DFT results

Calculations on the cesium sodium indium bromide Cs2NaInBr4 [P2/m] with TPSSh yield a calculated smallest direct gap of 3.834 eV.
With LC-ωPBE, we obtain for CaPdF6 [Fm-3m] (+1% biaxial strain in the (111) plane) a calculated smallest direct gap of 10.18 eV.
Calculations on beta-Si3N4 (uniaxial strain ε = +2% along [0001]) with DD-r2SCANH yield a calculated smallest direct gap of 6.870 eV. When unstrained Si3N4 (Fd-3m) is measured, the band gap is 5.05 eV.
Calculations on KRbH2F4 [I422] (pressurized to 4 GPa) with PBE0 yield a calculated smallest direct gap of 10.29 eV.
With GW (G₀W₀@r2SCAN), we obtain for ordered In0.8Al0.2N [I-4m2] a calculated smallest direct gap of 0.616 eV.
Calculations on GaAlS2Se [Cm] ((100) biaxial strain, ε = -0.5%) with SG4 yield a calculated smallest direct gap of 1.928 eV.
With DSH, we obtain for the thallium copper sulfide TlCu3S2 [P-3m1] a calculated smallest direct gap of 2.454 eV.
Calculations on CsPbBr3 [Cmcm] (+3.6% biaxial strain in the (010) plane, other dimensions held) with HISS+SOC yield a calculated smallest direct gap of 3.137 eV.
With HSE12, we obtain for ordered Al0.75Ga0.25O [P1] (uniaxial strain ε = -1.2% along [001]) a calculated smallest direct gap of 4.060 eV.
With LDA (VWN), we obtain for the sodium iridium telluride NaIrTe2 [P-3m1] a calculated smallest direct gap of 0.652 eV.
Calculations on PtO2 [P63mc] (+1% biaxial strain in the (0001) plane) with GW (G₀W₀@r2SCAN) yield a calculated smallest direct gap of 3.270 eV.
Calculations on ordered Cd0.8Hg0.2Te [I-4] with HSE06 yield a calculated smallest direct gap of 1.177 eV. As measured, Cd0.8Hg0.2Te (alloy, F-43m) has a band gap of 1.05 eV (300 K, optical transmission).